Computed values

Calculations on S₃SbV in R3̄ with r²SCAN+rVV10 yield a bulk modulus of 37 GPa. With r²SCAN, we obtain for HfZrO4 in Cmmm a net magnetic moment of 0.00 μB/atom. With r²SCAN, we obtain for LiGdSi2N4 in Pca21 (remark: the magnetic order is undecided) a net magnetic moment of 0.00 μB/atom. With r²SCAN, we obtain for Bi7As9O24 in P1 a density of 6.62 g/cm³, an energy above competing phases of 6 meV/atom and a cohesive energy of 4.08 eV/atom. With r²SCAN, we obtain for the HfMgS₂ (0001) surface in P6₃/mmc (remark: may be polar) a surface energy of 1.25 J/m2. With r²SCAN, we obtain for the (010) surface of SrPa2O6 in Immm a surface energy of 0.84 J/m2. Calculations on Tm (thulium) in Fm3̄m with r²SCAN (remark: 4f moments left out) yield a net magnetic moment of 0.00 μB/atom. Experiment gives Tm (hcp, P63/mmc) a saturation moment per atom of 7.1 μB. With r²SCAN, we obtain for MoN (molybdenum mononitride) in Pm3̄m a volume of 11.4 Å³/atom. In the lab, MoN (P63mc) shows a volume of 10.01 Å³/atom (diffraction). Calculations on Nd8Y4Mg4O20BrCl3 in P1 with HSE06 (remark: 4f levels left out) yield a theoretical band gap of 5.43 eV. Calculations on ClO₃TiTm in C2/m with r²SCAN (remark: 4f moments left out) yield a net magnetic moment of 0.00 μB/atom. With QSGW with the vertex, we obtain for BaAl2Si2O8 in P-3 a band gap by QSGW with the vertex of 9.33 eV and a least direct gap by QSGW with the vertex of 9.52 eV. With r²SCAN, we obtain for the Mg₃Nb₂O₈ (010) surface in C2/m an adsorption energy of H2O of -1.27 eV. Calculations on AcLuS₃ in Pnma with r²SCAN+rVV10 yield a formation energy of -2.48 eV/atom. Calculations on CuHfHgNaO₄ in P1̄ with HSE06 yield a volume of 14.5 Å³/atom. With r²SCAN, we obtain for AlCuNi₂ in P4/mmm a shear modulus of 92 GPa and a Young's modulus of 237 GPa. Calculations on Lu8InAl7O24 in P-1 with PBE0 yield a theoretical band gap of 7.72 eV.